Calculated properties

Q: What does PBE+D3(BJ) give for VSSe in No. 187 (-1% equibiaxial strain in (0001))?
A: The net magnetic moment is 0.25 μB/atom.

In experiments on BiNbO4 (P-1) at ambient pressure, the band gap is 3.36 eV (powder, diffuse reflectance).
Task: estimate the RPBE result for BiNbO4 in I-4m2 (at 10 GPa).
Answer: computed smallest direct gap 1.714 eV

As measured, unstrained BeO (bromellite, P63mc) has a band gap of 10.2 eV.
Task: estimate the DFT-PBE result for β-BeO (+1% equibiaxial strain in (001)).
Answer: computed smallest direct gap 6.982 eV

Q: What does DFT-PBE give for WMoO6 in No. 123 (remark: doubtful: the gap is so narrow that the bands may be inverted)?
A: The hole mass (harmonic mean over directions) is 1.908 m_e.